First-principles data

| crystal | space group | system | theory | result | experimental value |
|---|---|---|---|---|---|
| LiAgO | P-42m | - | PBE | unit-cell parameter a 4.480 angstrom; lattice constant c 8.972 angstrom | - |
| SrAlGe | - | film with its surfaces parallel to the (11-20) planes, roughly 11 angstroms thick, using the ordered phase's crystallographic axes | PBEsol | unit-cell parameter a 4.656 angstrom; b-axis lattice constant 7.425 angstrom; nearest-neighbor distance averaged over all atoms 2.761 angstrom; thickness between the outermost atoms 8.985 angstrom | - |
| IrPt4 | I4/m | Ga substituting for Pt, 6.25% Ga | PBE | unit-cell parameter a 6.231 angstrom; lattice constant c 3.949 angstrom; mean distance between the dopant and its 12 nearest neighbours 2.768 angstrom; relative change in mean atomic volume -0.299 % | - |
| cotunnite (lead chloride) | Pnma, No. 62 | - | PBEsol | unit-cell parameter a 7.539 angstrom; b-axis lattice constant 4.484 angstrom; lattice constant c 9.067 angstrom | a = 7.608, b = 4.525, c = 9.03 Å (on the paper's own axes) |
| monoclinic GeSiN$_2$O | Cm, No. 8 | Ga dopant on a Si site ($\mathrm{Ga_{Si}}$), 1 in every 6 substituted | PBEsol | unit-cell parameter a 5.690 angstrom; b-axis lattice constant 9.211 angstrom; lattice constant c 5.043 angstrom; mean distance between the dopant and its 4 nearest neighbours 1.870 angstrom; relative change in mean atomic volume 3.040 % | - |
| tetragonal Fe$_3$CoNi$_2$ | P4/mmm, No. 123 | Ru dopant on a Fe site ($\mathrm{Ru_{Fe}}$) (next to 4 Fe and 8 Ni), +1% equibiaxial strain parallel to (001), Ru doping level 16.7% | PBE | unit-cell parameter a 2.542 angstrom; lattice constant c 10.71 angstrom; mean distance between the dopant and its 12 nearest neighbours 2.562 angstrom; relative change in mean atomic volume 1.307 % | - |
| ZnO | F-43m | - | PBE | unit-cell parameter a 4.619 angstrom; volumetric mass density 5.484 g/cm³; nearest-neighbor distance averaged over all atoms 2.000 angstrom; mean interatomic distance between oxygen and its 4 nearest neighbouring atoms 2.000 angstrom | a = 4.47 Å (zinc-blende); ZnO (zincite, P63mc): density = 5.66 g/cm³ (293 K) |
| trigonal Sn$_3$GeSe$_8$ | P-3m1, No. 164 | - | PBE+D3(BJ) | unit-cell parameter a 3.782 angstrom; lattice constant c 23.78 angstrom | - |
| monoclinic magnesium metasilicate | C2/m, No. 12 | Ag dopant on a Mg site ($\mathrm{Ag_{Mg}}$), 1 in every 6 substituted | PBE | unit-cell parameter a 10.93 angstrom; b-axis lattice constant 2.825 angstrom; lattice constant c 6.472 angstrom; mean distance between the dopant and its 6 nearest neighbours 2.267 angstrom; relative change in mean atomic volume 2.980 % | - |
| orthorhombic cobalt monoboride | Pnma, No. 62 | - | PBE | unit-cell parameter a 5.175 angstrom; b-axis lattice constant 3.064 angstrom; lattice constant c 3.923 angstrom; volumetric mass density 7.446 g/cm³; nearest-neighbor distance averaged over all atoms 1.964 angstrom; shortest interatomic contact 1.844 angstrom | a = 5.243, b = 3.037, c = 3.948 Å (diffraction, on the paper's own axes), density = 7.25 g/cm³ (291 K) |
| monoclinic BiSbTe$_3$ | Cm, No. 8 | - | PBE+D3(BJ) | unit-cell parameter a 7.498 angstrom; b-axis lattice constant 4.327 angstrom; lattice constant c 10.34 angstrom; volumetric mass density 7.277 g/cm³; nearest-neighbor distance averaged over all atoms 3.061 angstrom; mean interatomic distance between tellurium and its 3 nearest neighbouring atoms 3.079 angstrom | - |
| fcc cobalt | - | - | PBEsol | unit-cell parameter a 3.461 angstrom; volumetric mass density 9.446 g/cm³; nearest-neighbor distance averaged over all atoms 2.447 angstrom; shortest interatomic contact 2.447 angstrom | a = 3.561 Å (cubic), density = 8.8 g/cm³ (fcc, 298 K) |
| trigonal VSi$_3$C$_4$ | P3m1, No. 156 | N dopant on a C site ($\mathrm{N_{C}}$) (site 3 of 4), 1 in every 16 substituted | PBEsol | unit-cell parameter a 3.080 angstrom; lattice constant c 10.30 angstrom; mean distance between the dopant and its 4 nearest neighbours 1.917 angstrom; relative change in mean atomic volume -0.650 % | - |
| monoclinic GaAlN$_2$ | Cm, No. 8 | Cd dopant on an Al site ($\mathrm{Cd_{Al}}$) (site 2 of 3), 1 in every 9 substituted | PBEsol | unit-cell parameter a 11.69 angstrom; b-axis lattice constant 3.167 angstrom; lattice constant c 7.517 angstrom; mean distance between the dopant and its 4 nearest neighbours 2.165 angstrom; relative change in mean atomic volume 2.406 % | - |
| PdNi | - | film with its surfaces parallel to the (100) planes, approx. thickness: 13 Å, orientation: {111} (parent cubic basis) | PBEsol | unit-cell parameter a 2.661 angstrom; b-axis lattice constant 4.438 angstrom; nearest-neighbor distance averaged over all atoms 2.503 angstrom; thickness between the outermost atoms 10.80 angstrom | - |
| orthorhombic PbSi$_3$Ge$_4$ | Amm2, No. 38 | - | PBE | unit-cell parameter a 4.091 angstrom; b-axis lattice constant 8.229 angstrom; lattice constant c 11.62 angstrom | - |
| diamond cubic silicon | Fd-3m, No. 227 | - | PBE | unit-cell parameter a 5.470 angstrom; volumetric mass density 2.279 g/cm³; nearest-neighbor distance averaged over all atoms 2.369 angstrom; mean interatomic distance between silicon and its 4 nearest neighbouring atoms 2.369 angstrom | a = 5.431 Å (crystalline), density = 2.33 g/cm³ (diamond type) |
| Sc4AlN5 | I4/mmm | - | PBEsol | unit-cell parameter a 3.127 angstrom; lattice constant c 21.91 angstrom; volumetric mass density 4.292 g/cm³; nearest-neighbor distance averaged over all atoms 2.136 angstrom; shortest interatomic contact 2.065 angstrom | - |
| TiHf2NbC4 | P-1 | - | r²SCAN | unit-cell parameter a 3.200 angstrom; b-axis lattice constant 5.540 angstrom; lattice constant c 5.543 angstrom | - |
| PtSiS | P213 | - | PBE | unit-cell parameter a 5.841 angstrom | - |
| monoclinic NiCu$_5$ | C2/m, No. 12 | - | PBE | unit-cell parameter a 8.016 angstrom; b-axis lattice constant 3.616 angstrom; lattice constant c 5.085 angstrom; volumetric mass density 8.918 g/cm³; nearest-neighbor distance averaged over all atoms 2.531 angstrom; angle between the a and c axes of the conventional cell 108.0 ° | - |
| rhombohedral PbSn | R-3m, No. 166 | - | PBEsol | unit-cell parameter a 3.408 angstrom; lattice constant c 16.74 angstrom | - |
| SrC2N2S2 | C2/c | - | PBEsol | unit-cell parameter a 9.924 angstrom; b-axis lattice constant 6.518 angstrom; lattice constant c 8.010 angstrom | a = 9.855, b = 6.629, c = 8.196 Å (diffraction, on the paper's own axes) |
| MnRh | Pm-3m | - | PBEsol | unit-cell parameter a 2.988 angstrom; volumetric mass density 9.828 g/cm³; nearest-neighbor distance averaged over all atoms 2.587 angstrom; shortest interatomic contact 2.587 angstrom | a = 3.051 Å (β (CsCl type), quenched from 900/550 °C) |